Simulation summary

* Ag9CuIn2Sn4 in Cm, +1% uniaxial strain along [100]: DFT (LDA) density of electronic states g(E) within roughly 0.4 eV on either side of the Fermi level 0.289 states/eV per atom
* Sn3CGe2 in Cm: DFT-PBEsol density 5.973 g/cm3, nearest-neighbor distance averaged over all atoms 2.380 Å, a-axis lattice constant 17.77 Å, cell parameter along the b axis 4.030 Å, lattice parameter c 8.200 Å, β (conventional cell) 103.5 degrees
* NaMgF3 in Pnma, +4.5% uniaxial strain along [100]: HSE03 calculated VBM–CBM gap 8.78 eV
* La4NiCu2Bi8 in I-42m: DFT-PBE ΔHf -0.59 eV per atom
* ordered Sn0.5Si0.5O2 in P2, ε = +3% along [100], all other strain components zero: DFT-r2SCAN CBM effective mass 0.49 m₀
* TaVO5 in I4mm: DFT-PBE volume 17.2 A^3/atom; vs expt.: TaVO5 (Pnma): volume 16.19 Å³/atom (diffraction)
* ordered AlAs0.5Sb0.5 in P4/mmm, under 1 GPa: DFT-r2SCAN a-axis lattice constant 3.899 Å, lattice parameter c 5.467 Å, density 5.008 g/cm3, nearest-neighbor distance averaged over all atoms 2.734 Å, minimum first-shell coordination distance d_min of As 2.734 Å, longest As–neighbour distance in the first coordination sphere 2.757 Å
* WMo3Se4Te4 in Imm2, +1.5% biaxial strain in the (010) plane: rVV10 a-axis lattice constant 3.526 Å, cell parameter along the b axis 27.44 Å, lattice parameter c 6.089 Å, density 7.316 g/cm3, nearest-neighbor distance averaged over all atoms 2.645 Å, minimum first-shell coordination distance d_min of W 2.597 Å
* lanthanum disilicide in P6/mmm: DFT-r2SCAN (remark: doubtful: differences from other cells or methods may come from unequal k-meshes, smearings or other settings) lowest ω_opt(Γ) (< 0 if imaginary) 70.05 cm^-1
* Pb3GeSn2 in Imm2, [100], [010] shear strain component = +1.5%: DFT-PBE density of electronic states g(E) within roughly 0.2 eV on either side of the Fermi level 0.255 states/eV per atom, strain energy per atom 0.240 meV/atom, stress in shear 0.135 GPa
* InGaO3 in R-3: HSE06@PBE calculated VBM–CBM gap 2.98 eV; vs expt.: InGaO3 (β-Ga2O3 type, C2/m): band gap 3.3 eV (approximate)
* VMoAs2 in P-6m2: MACE-MPA-0 (machine-learned potential) c44 40.40 GPa
* In4Ga2P3As3 in Cm, -1.5% biaxial strain in the (001) plane: DFT-PBEsol a-axis lattice constant 17.77 Å, cell parameter along the b axis 4.065 Å, lattice parameter c 8.306 Å, density 5.206 g/cm3, nearest-neighbor distance averaged over all atoms 2.478 Å, minimum first-shell coordination distance d_min of In 2.515 Å
* NaGaSeTe in P4mm: DFT-PBEsol ΔHf -0.36 eV per atom
* AlBP2 in Amm2: PET-OMAD-S (machine-learned potential) (remark: doubtful: it includes the strain energy of another functional's geometry) ΔHf 0.22 eV per atom
* TaV3O8 in Pmmm: DFT-PBE ΔHf -2.46 eV per atom